tetragonal Pa2CoCeO8 in P42/nnm by r2SCAN+U -> volumetric mass density 8.64 g cm⁻³, energy relative to competing phases 3 meV per atom
tetragonal Ga3NiLa in I4mm by r2SCAN -> net magnetic moment μ 0.00 μB per atom
rhombohedral Lu2Gd7O3N7 in R3m by r2SCAN -> volumetric mass density 9.46 g cm⁻³, energy relative to competing phases 54 meV per atom, cohesive energy 6.45 eV/atom
Rb2CuBr2Cl2 in Cmce by r2SCAN+rVV10 -> mean atomic volume 29.4 Å³ per atom [lab value: volume 30.52 Å³/atom (diffraction)]
tetragonal Zn4CsP3 in P4/mmm by r2SCAN -> optical dielectric constant calculated with r2SCAN 8.59
rhombohedral InZn3KO5 in R3m by r2SCAN -> mean atomic volume 12.9 Å³ per atom
Sr2ThTe4 in I-42d by r2SCAN+rVV10 -> formation enthalpy -1.75 eV/atom
CsTaCl6 in P63mc by HSEsol -> formation enthalpy -1.73 eV/atom [lab value: CsTaCl6 (phase not stated): formation enthalpy -1410 kJ/mol, or -1.8267 eV/atom (single crystal, 298 K)]
trigonal SnSrN2 in P3m1 by r2SCAN -> net magnetic moment μ 0.00 μB per atom
tetragonal ZnNa2S2 in P42/mcm by HSE06 -> theoretical bandgap energy 3.25 eV
LiCaTiF6 in P-31c by r2SCAN -> volumetric mass density 3.06 g cm⁻³, energy relative to competing phases 6 meV per atom, cohesive energy 5.25 eV/atom
orthorhombic Zr2MgN3 in Immm by r2SCAN -> mean atomic volume 11.6 Å³ per atom
monoclinic LaLiAs2 in P21/m by r2SCAN -> formation enthalpy -1.22 eV/atom
monoclinic FeLiK2I6 in P21/c by r2SCAN+rVV10 -> net magnetic moment μ 0.00 μB per atom
Li2CrO3 in Cmc21 by r2SCAN+U -> volumetric mass density 2.98 g cm⁻³, energy relative to competing phases 78 meV per atom
tetragonal Mn2MgAs2 in P42/nmc by r2SCAN -> volumetric mass density 4.34 g cm⁻³, energy relative to competing phases -16 meV per atom, cohesive energy 3.34 eV/atom
trigonal OsCo2SrO6 in P-31c by r2SCAN+U (remark: the magnetic order is undecided) -> net magnetic moment μ 0.40 μB per atom
hexagonal SnTi4B4S in P-6m2 by r2SCAN -> net magnetic moment μ 0.00 μB per atom
cubic MnRb2Br6 in Fm-3m by r2SCAN+U -> maximum local magnetic moment 3.57 Bohr magnetons, volume magnetization μ_0M 0.00 T, magnetic energy difference ΔE = E_other − E_FM (lowest-energy other order) -5 meV per magnetic atom
rhombohedral Cr2CuSe3Cl in R-3m by r2SCAN+rVV10 -> FM stabilisation energy with both spin configurations on a common structure 13.1 meV per magnetic atom, change in the magnetic energy difference (antiparallel minus parallel) per 1% volume increase 0.42 meV per magnetic atom, relative volume difference between parallel and antiparallel spin alignments (parallel minus antiparallel) 0.21 %, FM/AFM ratio of local magnetic moment magnitudes 1.02
BiPt3Se5 in R3 by r2SCAN -> Se-p fraction of N(E_F) 64 %
rhombohedral ScRbS2 in R-3m by r2SCAN+rVV10, under hydrostatic pressure -> bulk modulus B under hydrostatic conditions 54 GPa
VH2 in P63/mmc by r2SCAN -> volumetric mass density 4.64 g cm⁻³, energy relative to competing phases 100 meV per atom, cohesive energy 3.30 eV/atom, electronic DOS g(E_F) 0.41 per eV per atom [lab value: VH2 (Fm-3m): density 4.51 g/cm³, cohesive energy 3.42 eV per atom]
monoclinic V7Cs3O16 in Cm by r2SCAN+U -> volumetric mass density 3.36 g cm⁻³